First-principles data

Calculations on SrZn2 (Imma) with a Pourbaix diagram (r²SCAN, with tabulated energies of ions and oxides) yield a maximum percentage of non-O, non-H atoms lost to dissolution or gas evolution over pH 5 to 9 and potentials of 0.6 to 1 V of 100 %, a volume ratio of oxygen-containing solid products to the parent phase at its least stable point within pH 5 to 9 and 0.6 to 1 V of 0.0, a max. ΔG_pbx (pH 5 to 9, 0.6 to 1 V) of 4.48 eV atom⁻¹ and a maximum log₁₀ solubility (mol/kg) for pH 5–9 and potentials from 0.6 to 1 V of 0.00.
With a Pourbaix diagram (r²SCAN, with tabulated energies of ions and oxides), we obtain for monoclinic Pb(OH)I (#12) a maximum percentage of non-O, non-H atoms lost to dissolution or gas evolution over pH 5 to 9 and potentials of 0.6 to 1 V of 100 %, a volume ratio of oxygen-containing solid products to the parent phase at its least stable point within pH 5 to 9 and 0.6 to 1 V of 0.0, a max. ΔG_pbx (pH 5 to 9, 0.6 to 1 V) of 0.07 eV atom⁻¹ and a maximum log₁₀ solubility (mol/kg) for pH 5–9 and potentials from 0.6 to 1 V of -3.7.
With a Pourbaix diagram (r²SCAN+rVV10, with tabulated energies of ions and oxides), we obtain for monoclinic Pb3(PO4)2 (#12) a maximum percentage of non-O, non-H atoms lost to dissolution or gas evolution over pH 5 to 9 and potentials of 0.6 to 1 V of 20 %, a volume ratio of oxygen-containing solid products to the parent phase at its least stable point within pH 5 to 9 and 0.6 to 1 V of 0.9, a max. ΔG_pbx (pH 5 to 9, 0.6 to 1 V) of 0.03 eV atom⁻¹ and a maximum log₁₀ solubility (mol/kg) for pH 5–9 and potentials from 0.6 to 1 V of -3.4.
Calculations on monoclinic Cd2P2O7 (#12) with a Pourbaix diagram (r²SCAN, with tabulated energies of ions and oxides) yield a maximum percentage of non-O, non-H atoms lost to dissolution or gas evolution over pH 5 to 9 and potentials of 0.6 to 1 V of 100 %, a volume ratio of oxygen-containing solid products to the parent phase at its least stable point within pH 5 to 9 and 0.6 to 1 V of 0.0, a max. ΔG_pbx (pH 5 to 9, 0.6 to 1 V) of 0.09 eV atom⁻¹ and a maximum log₁₀ solubility (mol/kg) for pH 5–9 and potentials from 0.6 to 1 V of 0.00.